Computed values

Task: estimate the r²SCAN result for hexagonal Gd2O3 (P-3m1) (+1% biaxial strain in the (0001) plane).
Answer: magnetic moment 2.80 μ_B/atom

Task: estimate the rSCAN result for Pb5SeTe4 (C2/m) (remark: doubtful: it includes the strain energy of another functional's geometry).
Answer: formation enthalpy -0.53 eV/atom

Measurements on unstrained ZnSe (zinc blende, F-43m) find a highest zone-centre phonon of 205 cm⁻¹ (powder, 300 K, Raman scattering).
Task: estimate the GGA-PBE result for hexagonal zinc monoselenide (+3% biaxial strain in the (0001) plane) (remark: without LO-TO splitting).
Answer: ω$_{max}$(Γ) 201 cm⁻¹

Q: What does PET-OMat-S+D3(BJ) (machine-learned potential) give for trigonal ZrSnS$_{3}$Se (P3m1)?
A: The formation enthalpy is -1.06 eV/atom.

Task: estimate the r²SCAN result for HgZnSe2 (P3m1) (+1% biaxial strain in the (0001) plane).
Answer: strain component in the direction normal to (0001) -0.738 %

Task: estimate the GGA-PBE result for monoclinic HfZrSi$_{4}$ (P2/c).
Answer: electronic DOS in a window of about ±0.4 eV centered on the Fermi energy 0.333 states/eV per atom

Q: What does PET-MAD-S 1.6 (machine-learned potential) give for orthorhombic Ti$_{2}$MoNbRu$_{4}$ (Pmmm) (-2.4% biaxial strain in the (100) plane)?
A: The E$_{strained}$ − E$_{unstrained}$ is 16.29 meV/atom and the avg. in-plane stress (+ = tension) is -6.981 GPa.

Q: What does GGA-PBEsol give for hexagonal WMoTe$_{4}$ (P$\bar{6}$m2) (remark: doubtful)?
A: The hole conductivity effective mass (directional harmonic mean) is 0.506 m_e.

Task: estimate the GGA-PBEsol result for cubic CSi$_{7}$ (P$\bar{4}$3m).
Answer: K$_{0}$ 110 GPa

Task: estimate the DFT-LDA result for rhombohedral Nb$_{2}$Si$_{3}$C$_{5}$ (R3m) (at 2 GPa).
Answer: cell volume per atom 11.5 Å^3/atom

Task: estimate the GGA-PBEsol result for hexagonal carborundum (P$\bar{6}$m2) (remark: doubtful: it includes the strain energy of another functional's geometry).
Answer: structural energy difference relative to the R3m form 1234 meV/atom

Q: What does SevenNet-0 (machine-learned potential) give for orthorhombic HfSn$_{3}$O$_{8}$ (Cmmm) (-1.5% biaxial strain in the (001) plane)?
A: The E$_{strained}$ − E$_{unstrained}$ is 4.915 meV/atom and the avg. in-plane stress (+ = tension) is -4.240 GPa.

Task: estimate the PBE+D3 result for an ultrathin sheet of BiSbTe$_{3}$.
Answer: electron effective mass m* 0.09 m_e

Task: estimate the PET-MAD-S 1.6 (machine-learned potential) result for tetragonal MgSn$_{4}$SeTe$_{4}$ (I4mm).
Answer: cell volume per atom 30.5 Å^3/atom

Q: What does CHGNet 0.3.0 (machine-learned potential) give for orthorhombic TaW (Cmmm) (-3.6% biaxial strain in the (100) plane) (remark: without LO-TO splitting)?
A: The ω$_{max}$(Γ) is 111 cm⁻¹.

Q: What does PET-OMAD-S (machine-learned potential) give for Cd7S6Se (R3m) (remark: without LO-TO splitting)?
A: The ω$_{max}$(Γ) is 290 cm⁻¹.